- CuTi2Ge in P4/mmm, -1% (001) biaxial strain: optPBE-vdW volume 15 Å³/atom
- TiNbC2 in R3m: PET-OMat-S (machine-learned potential) volume 11 Å³/atom
- AlGaS2F2 in Pm: vdW-DF-cx volume 19 Å³/atom
- MgScNiCu in F-43m: DFT (r2SCAN) volume 15 Å³/atom
- CsCl-type AlY: DFT-LDA volume 22 Å³/atom
- calcium pyroniobate (Ca2Nb2O7) in Cmc2_1: DFT (r2SCAN) volume 13 Å³/atom; vs expt.: Ca2Nb2O7 (Pna21): volume = 12.73 Å³/atom (293 K, diffraction)
- ordered Sn0.1Si0.3Ge0.6 in Cm, under an applied pressure of 4 GPa: hybrid DFT (HSE06) volume 22 Å³/atom
- AlRu2Si in Fm-3m, uniaxial strain ∥ [110]: -0.5%: hybrid DFT (HSE06) volume 12 Å³/atom
- Hf4Ge3C in Pm-3m: PET-OMAD-S (machine-learned potential) volume 18 Å³/atom
- Nb2ZrN3 in P4/nmm: r2SCAN+SOC volume 11 Å³/atom
- SnCeO4 in P4/mmm, -1.5% (001) biaxial strain: DFT (PBEsol) volume 12 Å³/atom
- Sr3SiO in Imma: AM05 volume 25 Å³/atom; vs expt.: Sr3SiO (Pnma): volume = 25.54 Å³/atom (diffraction)
- Cu2ZrSc in P4mm: MS-B86bl volume 17 Å³/atom
- AgPt in Pmmn: EAM (force field) volume 15 Å³/atom
- WZnCa2O6 in I4/m: DFT (PBEsol) volume 12 Å³/atom
- MgAl2O4 spinel in Fd-3m, -3% uniaxial strain along [111]: PET-OMat-S (machine-learned potential) volume 10 Å³/atom; vs expt.: unstrained MgAl2O4 (Fd-3m): volume = 9.45 Å³/atom (diffraction)